First-principles data

At the r2SCAN level, La3CuSnSe7 (P63) shows a magnetization M of 0.00 μB/atom.
According to HSE06, chalcopyrite CuBSe2 (I-42d, No. 122) has a magnetization M of 0.00 μB/atom.
At the anisotropic Eliashberg theory in PBEsol level, pyrite-type OsO2 shows a superconducting transition temperature from anisotropic Eliashberg theory of 0.0 K.
At the r2SCAN level, BaMgGe (Pnma) shows a mean atomic volume of 28.6 Å³ per atom. In the lab, BaMgGe (P4/nmm) shows a volume of 28.42 Å³/atom (diffraction).
At the PBEsol level, Cs2S2O7 (P1, No. 1) shows a magnetization M of 0.00 μB/atom.
At the isotropic Eliashberg theory in PBEsol level, ScO (Fm-3m, No. 225) shows an isotropic Eliashberg T_c of 17.1 K.
According to HSE06, Ga3AsO6 (P-3) has a computed direct band gap of 5.23 eV.
At the HSE06 level, Cd2B5O9At·H2O (P1, No. 1) shows a computed electronic band gap of 3.89 eV.
At the HSE06 level, RhSBr (Pmmn, No. 59) shows a computed direct band gap of 0.80 eV.
At the r2SCAN level, LuHg3 (Cmcm) shows a computed electronic band gap of 0.00 eV.
According to r2SCAN, K3NaF4 (R-3m, No. 166) has a magnetization M of 0.00 μB/atom.
According to r2SCAN, AuAlGeSe4 (Pccm, No. 49) has a computed electronic band gap of 1.09 eV.